Computed values

According to PET-MAD-S 1.6 (machine-learned potential), ZrNi (space group P4/nmm) (at 7.5 GPa) has a volume of 15.7 Å³ per atom. When ZrNi (Cmcm) at ambient pressure is measured, the volume is 16.65 Å³/atom (diffraction).
According to DFT-PBEsol, silver tantalate (space group R$\bar{3}$c, #167) has a hole mass (harmonic mean over directions) of 1.678 m_e.
According to SevenNet-0 (machine-learned potential), ScInO$_3$ (space group R$\bar{3}$c, #167) has a lowest optical phonon at the zone centre (negative if imaginary) of -138.7 cm⁻¹.
According to DFT-PBE, ordered Sn$_{0.5}$Ge$_{0.5}$Se (space group P4/mmm, #123) has a calculated band gap of 0.00 eV.